Bulk modulus, by material and method

TiO2-II (Pbcn): lab: 206 GPa (quasi-hydrostatic compression in a laser-heated diamond anvil cell) | calculated: rigid-ion Morse (force field) 221.3 GPa; DFT-PBEsol 222.5 GPa; Buckingham (force field) 226.5 GPa; r2SCAN+rVV10 233 GPa; DFT-r2SCAN 229 GPa
CsAlSiO4 (Pna21): lab: 42 GPa (293 K, synchrotron powder diffraction to 10 GPa) | calculated: DFT-r2SCAN 49 GPa
2H ε-GaSe: lab: 35.5 GPa (synchrotron X-ray diffraction in a diamond anvil cell) | calculated: DFT (LDA) 31.51 GPa; r2SCAN+rVV10 32 GPa; PBE+D3(BJ) 30.92 GPa; r2SCAN+D3(BJ) 31.16 GPa; PET-OMAD-S+D3(BJ) (machine-learned potential) 39.09 GPa
rock-salt HfN: lab: 306 GPa (rock salt); 260 GPa | calculated: DFT-PBEsol 292.1 GPa; DFT-PBE 270.4 GPa; DFT (LDA) 309.4 GPa; DFT-r2SCAN 284 GPa; DFT-HSE06 287.1 GPa
Ta (Im-3m): lab: 200 GPa; 196.3 GPa (bcc, polycrystal, 298 K) | calculated: DFT-r2SCAN 203 GPa; DFT-HSE06 203.2 GPa; DFT-PBE 195.9 GPa; SevenNet-0 (machine-learned potential) 198.1 GPa; DFT-PBEsol 209.3 GPa
Gd2Zr2O7 (Fd-3m): lab: 174 GPa (ultrasonic pulse-echo); 154 GPa (powder, high-pressure X-ray diffraction) | calculated: DFT-r2SCAN 177 GPa
YCu (Pm-3m): lab: 70.1 GPa (single crystal, from measured single-crystal elastic constants); 70.5 GPa (single crystal, from single-crystal elastic constants) | calculated: MACE-MPA-0 (machine-learned potential) 71.01 GPa; SevenNet-l3i5 (machine-learned potential) 69.31 GPa; DFT-r2SCAN 75 GPa; DFT-PBE 69.9 GPa; DFT-PBEsol 77.79 GPa
Mn3Al2Si3O12 (Ia-3d): lab: 171.8 GPa (garnet, 298 K, adiabatic, Hill average from single-crystal constants, resonance); 172.3 GPa (spessartine, from measured single-crystal elastic constants) | calculated: DFT-PBE 157 GPa; DFT-PBEsol 169 GPa; DFT (LDA) 182 GPa; DFT-HSE06 176 GPa; DFT-r2SCAN 179 GPa